B2O7Sc2Sr (space group #155) was studied in MACE-MPA-0 (machine-learned potential), where its G_Hill equals 19.33 GPa, its E_Hill equals 53.11 GPa, its elastic stiffness constant C11 equals 102.4 GPa, its elastic stiffness constant C12 equals 46.63 GPa, its elastic stiffness constant C13 equals 48.03 GPa and its elastic stiffness constant C33 equals 148.0 GPa.
MoTa3Co8 (space group P3m1) was studied in EAM (force field), where its G_Hill equals 62.77 GPa, its E_Hill equals 169.2 GPa, its elastic stiffness constant C11 equals 283.3 GPa, its elastic stiffness constant C12 equals 140.7 GPa, its elastic stiffness constant C13 equals 133.2 GPa and its elastic stiffness constant C33 equals 290.0 GPa.
Ta4CN (space group P312) was studied in PET-OMat-S (machine-learned potential), where its G_Hill equals 126.4 GPa, its E_Hill equals 328.9 GPa and its energy relative to the P31m ordering equals -25.22 meV atom⁻¹.
Within SevenNet-0 (machine-learned potential), Cu2HgO4 (space group #141) is found to have a G_Hill of 15.26 GPa, an E_Hill of 41.50 GPa, an elastic stiffness constant C11 of 117.8 GPa, an elastic stiffness constant C12 of 23.36 GPa, an elastic stiffness constant C13 of 29.11 GPa and an elastic stiffness constant C33 of 62.13 GPa.
CdHg4S5 (space group #119) was studied in rev-vdW-DF2 (remark: doubtful), where its G_Hill equals 12.86 GPa, its E_Hill equals 35.72 GPa, its elastic stiffness constant C11 equals 76.47 GPa, its elastic stiffness constant C12 equals 35.54 GPa, its elastic stiffness constant C13 equals 49.07 GPa and its elastic stiffness constant C33 equals 61.55 GPa.
NaSSeV (space group #187) was studied in DFT (LDA), where its G_Hill equals 51.76 GPa, its E_Hill equals 127.7 GPa, its elastic stiffness constant C11 equals 160.8 GPa, its elastic stiffness constant C12 equals 47.17 GPa and its elastic stiffness constant C13 equals 39.13 GPa.
Ge3N8Sn3 (space group #146) was studied in PET-OMat-S+D3(BJ) (machine-learned potential), where its G_Hill equals 52.70 GPa, its E_Hill equals 137.9 GPa, its elastic stiffness constant C11 equals 201.2 GPa, its elastic stiffness constant C12 equals 74.02 GPa, its elastic stiffness constant C13 equals 67.92 GPa and its elastic stiffness constant C33 equals 265.4 GPa.
Within PET-OMat-S (machine-learned potential), Cr2GdKO6 (space group #123) is found to have a G_Hill of 61.16 GPa, an E_Hill of 162.2 GPa, an elastic stiffness constant C11 of 182.3 GPa, an elastic stiffness constant C12 of 150.7 GPa, an elastic stiffness constant C13 of 110.4 GPa and an elastic stiffness constant C33 of 305.1 GPa.
Within SevenNet-0 (machine-learned potential), C2SiTaTi2 (space group #187) is found to have a G_Hill of 90.86 GPa, an E_Hill of 237.6 GPa, an elastic stiffness constant C11 of 317.1 GPa, an elastic stiffness constant C12 of 139.2 GPa, an elastic stiffness constant C13 of 159.4 GPa and an elastic stiffness constant C33 of 301.6 GPa.
Co2CrP2Re (space group #31) was studied in PET-OMat-S (machine-learned potential), where its G_Hill equals 110.8 GPa and its E_Hill equals 287.2 GPa.
PdTe2 (space group #205) was studied in DFT (LDA), where its G_Hill equals 33.14 GPa, its E_Hill equals 89.64 GPa, its elastic stiffness constant C11 equals 146.0 GPa, its elastic stiffness constant C12 equals 78.71 GPa, its elastic stiffness constant C44 equals 32.82 GPa and its Voigt-Reuss-Hill Poisson ratio ν_VRH equals 0.352.
As measured, unstrained TiO2 (P42/mnm) has a C12 of 177 GPa and a C13 of 146 GPa. As measured, unstrained TiO2 (rutile, P42/mnm) has a shear modulus of 115 GPa, a Young's modulus of 290 GPa and a C11 of 273 GPa (single crystal, 293 K). Within DFT-PBE, TiO2 (space group P42/mnm) (on the lattice of SnO2) is found to have a G_Hill of 53.17 GPa, an E_Hill of 123.5 GPa, an elastic stiffness constant C11 of 103.8 GPa, an elastic stiffness constant C12 of -2.60 GPa and an elastic stiffness constant C13 of 77.35 GPa.